Calculated properties

crystal, symmetry, system, functional, remark, result, experiment
Al2B3N5, Imm2, -, DFT (PBEsol), -, G_VRH 195.2 GPa; E_VRH 477.3 GPa; ν_VRH 0.223; empirically estimated Vickers hardness 29.47 GPa; vL (polycrystal) 12.62 km/s, -
bixbyite Al2O3, -, -, DFT (r2SCAN), -, ρ 3.861 g/cm3; mean distance to the closest neighbouring atom 1.857 Å; lattice parameter along the a axis 8.886 Å; mean Al-site bond distance (CN = 6) 1.916 Å, Al2O3 (phase not stated): density 4 g/cm³ (300 K)
In2Al2AsSb3, R3m, -, DFT (r2SCAN), -, lowest optical-branch frequency at the BZ center (negative for an imaginary mode) 30.80 cm⁻¹, -
Te, R-3, pressure: 1 GPa, hybrid DFT (HSE06), -, theoretical electronic band gap 1.12 eV, Te (P3121) at ambient pressure: band gap 0.33 eV (298 K)
PtPdSn4, P4/mmm, -, SOGGA, -, lowest optical-branch frequency at the BZ center (negative for an imaginary mode) 70.53 cm⁻¹, -
K5NaO2S, Cm, -, hybrid DFT (HSE06), -, theoretical electronic band gap 2.13 eV, -
Ba2AlSbO6, Fm-3m, -, DFT (r2SCAN), doubtful, directionally averaged hole effective mass (harmonic mean) 0.995 mₑ, -
zinc blende SiGe, F-43m, "uniaxial ε_[001] = +3.6%, ε⊥ = 0", DFT (PBEsol), -, E_strain 11.61 meV/atom; tension-positive uniaxial stress 4.766 GPa, -
Be2Zn3Se4Te, R3m, -, DFT (PBEsol), -, Debye temperature (elastic) 307.1 K, -
CdSn4Se5, I4/m, -, DFT-LDA, doubtful: it includes the strain energy of another functional's geometry, E_form -0.43 eV/atom, -
Hf2GaC, R3m, -, DFT (PBEsol), -, E_form -0.78 eV/atom, -
YInW2O8, P-3m1, -, DFT (PBEsol), -, directionally averaged hole effective mass (harmonic mean) 1.795 mₑ; G_VRH 11.98 GPa; E_VRH 32.12 GPa; C11 69.12 GPa; C12 37.46 GPa, -
NaInGeO4, I-4, -, SevenNet-l3i5 (machine-learned potential), -, lowest optical-branch frequency at the BZ center (negative for an imaginary mode) 134.1 cm⁻¹, -
CoNiCuIn, Pmmm, -, PBEsol+SOC, -, N(E) within ~0.4 eV of EF 1.061 states/eV per atom; maximum local spin moment 1.167 Bohr magnetons; maximum absolute local orbital moment 0.089 Bohr magnetons, -
Cr4In, I4/m, -, MACE-MPA-0 (machine-learned potential), -, G_VRH 71.59 GPa; E_VRH 181.9 GPa; C11 222.7 GPa; C12 90.69 GPa; C13 78.40 GPa; C33 247.1 GPa, -
Sr2AgMg, P4/mmm, constrained to the Sr2AgZn lattice, SG4, -, N(E) within ~0.2 eV of EF 0.906 states/eV per atom, -
Ti3NbCu2, P4/mmm, -, DFT-LDA, doubtful: it includes the strain energy of another functional's geometry, E_form 0.00 eV/atom, -
ZnAl2Se4, P-42m, "uniaxial ε_[110] = +1.5%, ε⊥ = 0", DFT (PBEsol), without LO-TO splitting, ω_max(Γ) 397 cm⁻¹, -
BiSBr, P21/m, biaxially strained by +0.8% in the (100) plane, GW (G₀W₀@PBE), -, theoretical direct band gap 2.666 eV, "BiSBr (Pnma): smallest direct gap 2.03 eV (film, photothermal deflection spectroscopy)"
chalcopyrite ZnSnAs2, -, biaxially strained by +0.5% in the (001) plane, DFT-LDA, -, atomic volume 24.4 A^3/atom, unstrained ZnSnAs2 (I-42d): volume 25.04 Å³/atom (diffraction)
Cd6S2Te3Se, Cm, -, hybrid DFT (HSE06), -, theoretical electronic band gap 1.02 eV, -
B8 MgTe, -, -, r²SCAN+D3(BJ)-ATM, without LO-TO splitting, ω_max(Γ) 313 cm⁻¹, -
CoSnSb, F-43m, -, N12, -, N(E) within ~0.2 eV of EF 0.526 states/eV per atom; ⟨vF⟩ 4.669 10⁵ m/s; G_VRH 32.09 GPa; E_VRH 87.60 GPa; C11 185.5 GPa; C12 69.26 GPa, -
AlSiCN, P3m1, biaxially strained by +2.4% in the (0001) plane, r²SCAN50, -, theoretical electronic band gap 7.23 eV, -
Nb5Ru, Cmmm, -, DFT (r2SCAN), -, theoretical electronic band gap 0.00 eV, -
BaScMg, Imma, -, DFT (r2SCAN), -, λep 0.492; electron MFP at room temperature 2.378 nm, -
Cs2Na3LiP2, Pm, -, WC, -, directionally averaged hole effective mass (harmonic mean) 1.047 mₑ, -
NaAgYInI6, R3, -, DFT (r2SCAN), -, mean electronic dielectric constant ε∞ 4.508; isotropically averaged refractive index n(λ → ∞) 2.123, -
V2CIn, P63/mmc, -, PET-OMat-S (machine-learned potential), -, atomic volume 13.5 A^3/atom, -
TiTe, I41md, -, r²SCAN+SOC, -, atomic volume 21.2 A^3/atom, TiTe (P63/mmc): volume 20.34 Å³/atom (diffraction)
Cd4SnGeO8, C2/m, biaxially strained by +1.5% in the (010) plane, hybrid DFT (HSE06), without LO-TO splitting, ω_max(Γ) 636 cm⁻¹, -
YSi2, P6/mmm, "+1.6% uniaxial strain along [0001], other dimensions held", MN12-SX, -, theoretical electronic band gap 0.00 eV, "unstrained YSi2 (phase not stated): band gap 0 eV (metallic, no gap)"